Calculated properties

Q: What does HSE06 give for V2PdCu in P4/mmm?
A: The lowest optical phonon at the zone centre (negative if imaginary) is 128.8 cm⁻¹.

Q: What does HSE06+D3 give for HfSn4Se10 in P-3m1 (-1.5% uniaxial strain along [1-100])?
A: The volume is 26 Å³/atom.

Q: What does r2SCAN give for Ti2SiGe in C2/m (-0.5% biaxial strain in the (100) plane)?
A: The density of states within about 0.2 eV of the Fermi level is 0.517 states/eV per atom.

Experimentally, Al2S3 (P61) has a band gap of 4.1 eV.
Task: estimate the HSE06 result for Al2S3 in Imm2.
Answer: calculated band gap 3.1 eV

Q: What does r2SCAN+SOC give for ScPdNS in P4/mmm (on the lattice of ScNiNS)?
A: The density of states within about 0.2 eV of the Fermi level is 0.231 states/eV per atom.

Q: What does PBEsol give for ReNiSn in F-43m?
A: The volume is 17 Å³/atom.

Task: estimate the PBEsol result for Rb2TlScCl6 in P4/mmm.
Answer: calculated band gap 0.0 eV

Q: What does SCAN give for Sr4Zr3O10 in I4/mmm?
A: The calculated smallest direct gap is 4.034 eV.

Experimentally, C18H12N4 (P-1) at ambient pressure has a volume of 11.19 Å³/atom (295 K, diffraction).
Q: What does r2SCAN+D3(BJ) give for C18H12N4 in P-1 (at 1 GPa)?
A: The volume is 10 Å³/atom.

Task: estimate the r2SCAN+SOC result for SrCa3Ru2Ga2 in Cm (+2.25% shear strain between [010] and [100]).
Answer: density of states within about 0.4 eV of the Fermi level 0.640 states/eV per atom

Task: estimate the PBEsol result for MgAg2GeSe4 in Ama2 (remark: doubtful: it relaxed to a cell whose proportions differ from the given one's by over 8%).
Answer: density of states within about 0.4 eV of the Fermi level 0.385 states/eV per atom and energy relative to the I-42m order 84.88 meV/atom

Experimentally, Au (Fm-3m) has a volume of 16.96 Å³/atom (diffraction).
Q: What does WC give for Au in Fm-3m?
A: The volume is 17 Å³/atom.

Task: estimate the PBEsol result for Pd6AuCu in P4/mmm (+1.2% uniaxial strain along [001]).
Answer: energy relative to the unstrained cell 0.687 meV/atom and uniaxial stress, positive in tension 1.284 GPa

Q: What does OFR2 give for Cd7S5SeTe in R3m?
A: The density of states within about 0.4 eV of the Fermi level is 0.112 states/eV per atom.

Task: estimate the PBEsol result for Mo3Ga4 in Immm.
Answer: volume 15 Å³/atom

Q: What does r2SCAN give for Sc2ZrNiCu2Al3 in Amm2 (+2.25% biaxial strain in the (100) plane, other dimensions held)?
A: The calculated band gap is 0.0 eV.